Computed values

ordered Ta0.75Nb0.25NO (P1) by DFT-PBEsol -> volume 10.6 Å^3/atom
Ta4Nb5 (P-3m1) by DFT-PBEsol -> electrical resistivity at 300 K 19.1 μΩ-cm
germanium difluoride (P212121) by r²SCAN+rVV10 (remark: without LO-TO splitting) -> highest optical phonon frequency at Γ 548 1/cm
Mg2 Y1 (Fd-3m) by DFT-PBEsol -> enthalpy of formation -0.08 eV/atom; vs experiment: Mg2 Y1 (P63/mmc): formation enthalpy -36.01 kJ/mol (calorimetry)
As1 Ir1 Sr1 (P63/mmc) by DFT-PBEsol -> volume 22.7 Å^3/atom
As4 Ca1 In2 Sr2 (C2/m) by DFT-r2SCAN -> average electron effective mass 0.33 m₀
Cd1 F1 H1 O1 (Pnma) by DFT-PBEsol -> lowest Γ-point phonon frequency excluding acoustic modes (imaginary reported as negative) 46.75 1/cm
As3 In5 O2 S1 (Pmm2), -0.8% uniaxial deformation along [100] by DFT-PBEsol (remark: without LO-TO splitting) -> highest optical phonon frequency at Γ 499 1/cm
Ag1 Ba2 C1 Co1 (P4/mmm) by DFT-PBEsol -> volume 23.9 Å^3/atom
Cd2 I1 Sb1 (I-42d) by DFT-r2SCAN -> enthalpy of formation -0.39 eV/atom
Al4 N1 P3 (P-4m2), lattice parameters set to Ga4NP3 values by SG4 -> calculated lowest direct bandgap 0.872 eV
Sc4Se3SCl4 (Fmm2), +1% biaxial strain in the (001) plane by r²SCAN+D3(BJ) -> volume 24.5 Å^3/atom